Calculated properties

Calculations on AlS (P6$_{3}$/mmc) with optB86b-vdW yield an average volume per atom of 21.8 Å³ per atom. Calculations on Cd$_{2}$BaO$_{3}$ (Pmmn) with DFT (r2SCAN) yield a crystal density of 7.07 g/cm³, an E$_{hull}$ (compound itself excluded from the hull) of 18 meV/atom and an E$_{coh}$ of 3.87 eV per atom. Calculations on Nb$_{4}$TaBa$_{2}$O$_{9}$ (P4/mmm) with DFT (r2SCAN) yield a bulk elastic modulus of 194 GPa. Calculations on Y2Mg2Os (I4/mmm) with r2SCAN+rVV10 yield a bulk elastic modulus of 58 GPa. With DFT (r2SCAN), we obtain for Pd$_{6}$UY (P4/mmm) a minimum anti-site pair energy of -0.02 eV. Calculations on CuLi$_{2}$As (P6$_{3}$/mmc) with optB86b-vdW yield a crystal density of 4.27 g/cm³, an E$_{hull}$ (compound itself excluded from the hull) of -10 meV/atom and a density of states at the Fermi level of 0.08 per eV per atom. With DFT (r2SCAN), we obtain for the (110) surface of Ni2TiSi (Fm-3m) (no spin) an E$_{surf}$ of 1.86 J/m². With DFT (r2SCAN), we obtain for ScF3 (P6/mmm) (remark: with most of the surface rearranged) an area-weighted mean surface energy from the Wulff construction of 0.42 J/m², a relative area of the most exposed facet family in the Wulff construction of 80 %, a Wulff shape flatness of 1, an elongation of the crystal's equilibrium form of 2.188, an equilibrium crystal shape (ECS) sphericity Ψ of 0.81 and an energy of formation for a particle 5 nanometres in size of -4.178 eV per atom. With DFT (r2SCAN), we obtain for CoCu$_{2}$LaBa$_{2}$O$_{7}$ (Pmmm) an elongation of the crystal's equilibrium form of 1.09, a Wulff shape flatness of 1.016, a relative area of the most exposed facet family in the Wulff construction of 30 %, an area-weighted mean surface energy from the Wulff construction of 0.86 J/m², an energy of formation for a particle 5 nanometres in size of -2.025 eV per atom and an equilibrium crystal shape (ECS) sphericity Ψ of 0.94. With DFT (r2SCAN), we obtain for WPr$_{2}$C$_{2}$ (P4$_{2}$/mnm) a shear modulus of 70 GPa and a modulus of elasticity in tension of 180 GPa. With r2SCAN+U, we obtain for inverse trirutile WCr$_{2}$O$_{6}$(110) surface an ionisation energy of 6.78 eV. With hybrid DFT (HSE06), we obtain for melilite-type ZnSr$_{2}$Ge$_{2}$O$_{7}$ an average volume per atom of 14.9 Å³ per atom. As measured, it has a volume of 14.75 Å³/atom (diffraction).